ordered W0.5Mo0.5N (P-3m1), -1% (0001) biaxial strain | SevenNet-l3i5 (machine-learned potential) | strain-induced change in total energy 3.836 meV atom⁻¹ | avg. in-plane stress (+ = tension) -6.130 GPa
gray As (R-3m) | DFT-PBE | atomic volume 22.6 Å³/atom; vs measured: volume 21.30 Å³/atom (4 K, diffraction)
Ga3PSb2 (P3m1), at 1.5 gigapascals | DFT-PBE | unit cell dimension a 4.177 Å | c lattice constant 20.70 Å | ρ 5.134 g/cm³ | ⟨dNN⟩ 2.523 Å | shortest Sb–X distance (X in the first shell) 2.601 Å | longest Sb bond length in the first coordination shell 2.679 Å
SiGe (Cm), +3% uniaxial strain along [100], other dimensions held | Tersoff (force field) | strain-induced change in total energy 9.516 meV atom⁻¹ | axial stress under uniaxial loading (tensile positive) 4.693 GPa
Sb2Te3 (antimony telluride) (R-3m) | PBE+D3(BJ) | unit cell dimension a 4.264 Å | c lattice constant 29.74 Å | ρ 6.662 g/cm³ | ⟨dNN⟩ 3.029 Å | shortest Te–X distance (X in the first shell) 3.000 Å | longest Te bond length in the first coordination shell 3.145 Å; vs measured: a = 4.25, c = 30.48 Å (hexagonal), density 6.5 g/cm³ (rhombohedral)
CaH4ZnO4, ultrathin sheet, in-plane strain: -1%, biaxial | DFT-PBE | ionization energy 4.33 eV
aktashite (Cu6Hg3As4S12), under uniaxial strain of -3% in the [0001] direction, other dimensions fixed | DFT-PBEsol | effective mass of electrons 0.10 mₑ
BaSrFeBiO6 (F-43m), +1.2% (001) biaxial strain | DFT-PBEsol (remark: not the ground state) | largest atomic spin magnetic moment 2.481 μ_B | strain-induced change in total energy 3.131 meV atom⁻¹ | avg. in-plane stress (+ = tension) 3.275 GPa